LiC [Immm, #71] by GGA-PBEsol -> volume 11.4 A^3/atom [measured: volume 11.99 Å³/atom (diffraction)]
NbAsI [P6̄m2, #187], on the lattice of NbPI by rev-vdW-DF2 -> average distance from each atom to its closest neighbor 2.748 angstrom, ⟨d⟩ from the As site to its 4 NNs 2.722 angstrom
ordered Hf₀.₇₅Zr₀.₂₅S₂ [C2/m, #12], +3% uniaxial strain along [001] by CHGNet 0.3.0+D3(BJ) (machine-learned potential) -> E_strained − E_unstrained 3.218 meV/atom, tension-positive uniaxial stress 1.740 GPa
ordered Sc₀.₆₂₅Al₀.₃₇₅N [R3̄m, #166], at 12 GPa by WC -> computed min. direct gap 1.410 eV
VCl2 [C2/m] by WC -> magnetization M 0.00 μB per atom
zincblende CdS [F4̄3m, #216] by r²SCAN -> average electron effective mass 0.15 m_e [measured: CdS (wurtzite, P63mc): electron mass 0.208 m_e]
CrOCl [P2/c] by GGA-PBEsol -> maximum spin magnetic moment on a single atom 2.594 Bohr magnetons
Pr₃GaC [Pm3̄m, #221] by GGA-PBE -> DOS within ~0.2 eV of E_F 3.915 states/eV per atom, spin polarisation in the vicinity of the Fermi level 83.54 %, maximum spin magnetic moment on a single atom 1.853 Bohr magnetons